DFT results

[AM05] In2CuCa (space group Cmcm), zirconium atom occupying a calcium lattice site, site fraction 1/8: mean density of states in a window of roughly ±0.4 eV centred on E_F = 0.376 states/eV per atom
[SevenNet-0 (machine-learned potential)] Cd2Hg3S2Te3 (space group R3m), (11-20) surface, 4.4 Å film: specific surface energy = 0.07 J/m²
[r²SCAN+D3(BJ)] Pt2SnO6 (space group C2/m): average volume per atom = 12.1 Å³/atom
[DFT-r2SCAN] Ga4Ag3PdSrBa (space group I2_12_12_1) (remark: doubtful: the cells may differ in a second way, such as a distortion that only some of them made, so their differences needn't come from the stated change): energy of mixing ΔE_mix (reference states: Ba2PdAg3Ga4 and Sr2PdAg3Ga4, both in space group P-4m2) = -1.287 meV/atom
[DFT-r2SCAN] Sn2CdZnO6 (space group R32): average volume per atom = 11.9 Å³/atom
[DFT-PBEsol] Ni3In (space group P63/mmc), (10-10) surface, 13.7 Å film: magnetization M = 0.14 Bohr magnetons per atom
[DFT-r2SCAN] Ru3CoAl4 (space group I4/mmm), (100) surface, 4.2 Å film: average nearest-neighbor distance = 2.468 Å, extent of the slab's atomic coordinates along the surface normal = 2.326 Å, minimum nearest-neighbour distance = 2.453 Å
[DFT-r2SCAN] LaRhGa (space group P63/mmc): mean density of states in a window of roughly ±0.2 eV centred on E_F = 0.668 states/eV per atom
[r²SCAN+D3(BJ)] Sb2Se2Te (space group R3m), phosphorus atom occupying an antimony lattice site (next to 3 Se and 3 Te), site fraction 1/14: unit-cell edge length a = 4.094 Å, unit cell dimension c = 29.66 Å, avg. dopant–NN distance (6 neighbors) = 2.957 Å, atomic volume change ΔΩ/Ω_0 = -0.580 %
[DFT (LDA)] GaTi (space group I4_1/amd), (001) surface plane, 9.6 Å thick film: work function = 3.86 eV
[DFT-HSE06] Sr3Pd3GaSn2 (space group Amm2): ΔH_f = -0.77 eV per atom
[DFT-r2SCAN] PbLiCsSe2, film with its surfaces parallel to the (001) planes, ~10 Å thick, indexed on the ordered crystal's axes, outermost Cs replaced by Rb: electron affinity (EA) = 2.42 eV
[DFT-r2SCAN] Sn4NiPd (space group P4/mmm), (101) surface plane, 7.3 Å thick film: mean density of states in a window of roughly ±0.2 eV centred on E_F = 0.452 states/eV per atom
[DFT-PBEsol] BeRbCl3 (space group Cmc2_1), (010) surface plane, 6.9 Å thick film: specific surface energy = 0.10 J/m²
[DFT-PBEsol] Sr4BiTe3 (space group Pm-3m), S substituting for Te, 1 in 12: mean density of states in a window of roughly ±0.4 eV centred on E_F = 0.463 states/eV per atom
[PET-MAD-S 1.6 (machine-learned potential)] PtN2 (space group Pa-3): average volume per atom = 9.4 Å³/atom
[HSE12s] HgZnTe2 (space group I-42d), (110) surface, 6.7 Å film: electron affinity (EA) = 3.61 eV
[DFT-r2SCAN] beta′-Cu4Ti: ΔH_f = -0.09 eV per atom; vs experiment: Cu4Ti (Pnma): formation enthalpy -27.65 kJ/mol (calorimetry)
[BEEF-vdW] VGe2 (space group P6_222), (11-20) surface plane, 8.7 Å thick film (remark: doubtful): mean density of states in a window of roughly ±0.2 eV centred on E_F = 0.469 states/eV per atom
[HSE06+D3] C3NH5Br (space group P-1): calculated bandgap = 4.88 eV
[DFT-HSE06] Nb2S (space group C2/m), chlorine atom occupying a sulfur lattice site (site 1 of 2), site fraction 1/12: mean density of states in a window of roughly ±0.4 eV centred on E_F = 0.439 states/eV per atom
[DFT-r2SCAN] Sn2Pd4ScY (space group R-3m), (11-20) surface plane, 9.3 Å thick film: specific surface energy = 1.18 J/m²
[DFT-r2SCAN] D022 Al3Ti, tin atom occupying a titanium lattice site, site fraction 1/9: ΔE_sub = 3.48 eV
[DFT-r2SCAN] ScZrNi2 (space group Fm-3m), neutral Zr-on-Ni antisite, 32-atom cell, from the pure elements (remark: doubtful): formation energy = 2.85 eV
[PET-OMAD-S (machine-learned potential)] TiNbSi4 (space group C2/m), (100) surface, 20.4 Å film: specific surface energy = 1.46 J/m²
[DFT-HSE06] Pt2RuSc3 (space group P4/mmm), (110) surface plane, 9.3 Å thick film: work function = 3.88 eV
[PET-OMat-S (machine-learned potential)] Al3GaP2Sb2 (space group Amm2), indium atom occupying a gallium lattice site, site fraction 1/4: ΔE_sub = 0.24 eV
[DFT-r2SCAN] In2PtSc (space group Cmcm), gallium atom occupying an indium lattice site, site fraction 1/16: unit-cell edge length a = 4.285 Å, b = 10.13 Å, unit cell dimension c = 7.519 Å, avg. dopant–NN distance (12 neighbors) = 3.015 Å, atomic volume change ΔΩ/Ω_0 = -1.105 %
[TM] PtCo4Ti (space group F-43m), neutral vacant cobalt site, calculated in a cell of 24 atoms (remark: doubtful): mean density of states in a window of roughly ±0.4 eV centred on E_F = 1.126 states/eV per atom, electron spin polarization in an energy window around E_F = -57.86 %, M_tot per cell = 21.86 Bohr magnetons, largest single-site spin moment (m_max) = 1.633 Bohr magnetons
[DFT-r2SCAN] Au2RbCsS4 (space group P4/m): bulk modulus = 27 GPa
[DFT-HSE06] Mg2ZrTiO6 (space group R3): average volume per atom = 10.8 Å³/atom
[DFT-HSE06] CaSnO3 (space group R-3), (10-11) surface, 18.2 Å film: electron affinity (EA) = 2.24 eV